{"formula": "CuHg(SeO3)2", "sg": "P21/c", "xc": "HSE06+D3", "spin moment of Cu [μB]": 0.76}
{"formula": "monoclinic cupric fluoride", "xc": "r²SCAN+D3", "spin moment of Cu [μB]": 0.74, "experiment": "ordered moment = 0.75 μB (for Cu, at 1.9 K, by neutron diffraction, on a powder)"}